Computed values

compound	symmetry	case	functional	remark	result	measured
stannite Cu2HgSnTe4	-	vanadium substitutional on Cu, 1 out of 8	DFT (r2SCAN)	doubtful: the moment doesn't fit the electron count, so bands are partly filled on this k-mesh	theoretical energy of the lowest unoccupied state relative to the highest occupied state 0.000 eV	-
kesterite-type Cu2ZnGeS4	-	Pd substitutional on Cu (site 1 of 2), 1 out of 8	SevenNet-0 (machine-learned potential)	-	substitution energy 0.5 eV	-
Zr2NiZn3	P63/mmc	-	BEEF-vdW	doubtful: it includes the strain energy of another functional's geometry	formation energy per atom -0.3 eV per atom	-
InAu3Sn3	R-3	-	SCAN+rVV10	-	density of electronic states g(E) within roughly 0.4 eV on either side of the Fermi level 0.401 states/eV per atom	-
ordered Sn0.25Ge0.75	P-6m2	P substitutional on Ge (site 4 of 6), 1 out of 36	DFT (PBEsol)	doubtful	substitution energy 0.1 eV	-
wolframite-type NiMoO4	P2/c	Ga substitutional on Ni, 1 out of 4	DFT (PBEsol)	not the ground state	total spin moment ms of the cell 5 Bohr magnetons; largest local spin magnetic moment μ_spin 1.349 Bohr magnetons	-
BaMgIn3	I-4m2	-	DFT (r2SCAN)	-	theoretical electronic band gap 0.0 eV	-
powellite (CaMoO4)	-	-	DD-r2SCANH	-	theoretical electronic band gap 5.9 eV	band gap 3.79 eV (tetragonal scheelite, powder, UV-vis diffuse reflectance)